Computed values

- hexagonal Pd<sub>6</sub>CoB<sub>3</sub> (space group P6<sub>3</sub>mc, hexagonal): r2SCAN magnetization M 0.15 μB/atom
- orthorhombic NiSO<sub>4</sub> (nickel(II) sulfate) (space group Pnma, orthorhombic), (011) surface: r2SCAN+U γ<sub>surf</sub> 0.63 J/m^2
- AsTe3 (space group Ia-3d), (110) surface: r2SCAN+rVV10 γ<sub>surf</sub> 0.33 J/m^2
- monoclinic Ru<sub>2</sub>SrSi (space group P2<sub>1</sub>/m, monoclinic): r2SCAN average volume per atom 21.9 Å^3/atom
- orthorhombic Hf<sub>2</sub>CuO<sub>5</sub> (space group P2<sub>1</sub>2<sub>1</sub>2<sub>1</sub>, orthorhombic): r2SCAN magnetization M 0.00 μB/atom
- tetragonal GaInCuAgS<sub>4</sub> (space group I-4, tetragonal): r2SCAN K<sub>0</sub> 71 GPa
- orthorhombic Zn<sub>2</sub>CdTeSe<sub>2</sub> (space group Cmc2<sub>1</sub>, orthorhombic): r2SCAN+rVV10 shear modulus 22 GPa, elastic modulus (E) 58 GPa
- CaPbO3 (space group Pnma): an optimally tuned hybrid with spin-orbit coupling calculated energy gap 2.07 eV
- VMoO5 (space group Pmn21): r2SCAN+rVV10 average volume per atom 12.8 Å^3/atom [experiment: VMoO5 (P4/n): volume = 13.30 Å³/atom (diffraction)]
- triclinic Rb<sub>2</sub>W<sub>2</sub>O<sub>3</sub>(O<sub>2</sub>)<sub>4</sub>·3H<sub>2</sub>O (space group P-1, triclinic): r2SCAN ρ 4.34 g cm⁻³, formation energy with respect to competing phases 133 meV/atom, E<sub>coh</sub> 4.33 eV atom⁻¹
- monoclinic PdReP<sub>2</sub> (space group P2/m, monoclinic): r2SCAN+rVV10 ρ 9.78 g cm⁻³, formation energy with respect to competing phases 91 meV/atom, E<sub>coh</sub> 5.26 eV atom⁻¹, N(E<sub>F</sub>) 0.31 per eV per atom
- cubic IrHgBa<sub>2</sub>O<sub>6</sub> (space group Fm-3m, cubic), (111) surface: r2SCAN+rVV10 γ<sub>surf</sub> 0.91 J/m^2
- alpha-Al<sub>4</sub>SiC<sub>4</sub>, compare: mixture: BEEF-vdW energy of formation ΔE<sub>f</sub> at the BEEF-vdW level 0.010 eV atom⁻¹, standard deviation σ<sub>BEEF</sub> of the formation energy E<sub>f</sub> 0.200 eV atom⁻¹, ensemble error estimate for the energy with respect to the mixture of competing phases 5 meV/atom, fraction of ensemble samples in which its formation from the competing phases is energetically favourable 0.00 %
- orthorhombic CoCrP (space group Pnma, orthorhombic): r2SCAN average volume per atom 11.5 Å^3/atom
- monoclinic IrCa<sub>3</sub>O<sub>6</sub> (space group P2<sub>1</sub>/c, monoclinic): r2SCAN average volume per atom 12.8 Å^3/atom
- A15 Nb3Al (space group Pm-3n), (210) surface: PBEsol γ<sub>surf</sub> 2.27 J/m^2